GeSb2SeTe3 [Pm], -2% biaxial strain in the (001) plane by hybrid DFT (HSE06) -> calculated band gap 0.28 eV
InGe2Te3 [Immm, orthorhombic], +3% biaxial strain in the (001) plane by hybrid DFT (HSE06) -> calculated band gap 0.00 eV
cinnabar-type HgO, +2% uniaxial strain along [11-20] by DD-PBE0 -> calculated band gap 2.84 eV; vs expt.: unstrained HgO (Pnma): band gap = 2.19 eV (powder, photoconductivity)
zinc titanium nitride (ZnTiN2) [I4_1/amd, tetragonal] by DFT (PBEsol) -> calculated band gap 0.00 eV
C5H12Cl2N2Pd [P2_12_12_1, orthorhombic], at 3 GPa by hybrid DFT (HSE06) -> calculated band gap 3.72 eV
calcium scandium silver telluride (CaScAgTe3) [Cmcm, orthorhombic] by hybrid DFT (HSE06) -> calculated band gap 0.97 eV
Al2GeSe [I-42d, tetragonal], at 4 GPa by GW (G0W0@PBEsol) -> calculated band gap 1.70 eV
Pb3MoO6 [C2/m] by HSE12s -> calculated band gap 2.07 eV
barium strontium zirconium oxide (BaSrZr2O6) [Imm2, orthorhombic], +2% uniaxial strain along [100] by PBE0@PBE -> calculated band gap 5.99 eV
beryllium copper lead selenide (BeCu2PbSe4) [Ama2, orthorhombic] by hybrid DFT (HSE06) -> calculated band gap 0.00 eV
pyrite PtN2, +1.6% biaxial strain in the (001) plane by hybrid DFT (HSE06) -> calculated band gap 2.33 eV
intermetallic BaCoGa6 [P4/mmm, tetragonal] by DFT (r2SCAN) -> calculated band gap 0.00 eV
KRbSe2O8F2 [P1, triclinic] by optB88-vdW -> calculated band gap 2.88 eV
K3SbO4 [P-43n, cubic] by DFT (r2SCAN) -> calculated band gap 3.29 eV
L12 TiPt3, -1% uniaxial strain along [001] by PBEsol+DMFT -> calculated band gap 0.00 eV
zinc sulfide (ZnS) [P3m1, trigonal] by DFT (LDA) -> calculated band gap 1.91 eV; vs expt.: ZnS (cubic, F-43m): band gap = 3.8 eV (single crystal)
silver nickel vanadium sulfide (AgNi2VS4) [P-42m, tetragonal], -1% biaxial strain in the (001) plane by hybrid DFT (HSE06) (remark: doubtful) -> calculated band gap 0.95 eV
intermetallic Mg2Pt9Ni [P4/mmm, tetragonal] by hybrid DFT (HSE06) -> calculated band gap 0.00 eV
Zr2S3Se [Fmm2] by vdW-DF-cx -> calculated band gap 0.00 eV
SrTiO3 [R-3c] by hybrid DFT (HSE06) -> calculated band gap 3.40 eV; vs expt.: SrTiO3 (perovskite): band gap = 3.2 eV (n-type anode, band-gap light photon energy)
KAlSeS [P-1, triclinic], P-1 order with 43% unlike pairs by DFT (LDA) -> calculated band gap 2.56 eV
lead mercury sulfide (PbHgS2) [P3m1, trigonal], on the lattice of SnHgS2 by DFT (LDA) -> calculated band gap 0.00 eV
Pb5Bi2OSe [P4/mmm, tetragonal] by hybrid DFT (HSE06) -> calculated band gap 0.00 eV
half-Heusler TiNiPb [F-43m, cubic] by hybrid DFT (HSE06) -> calculated band gap 0.46 eV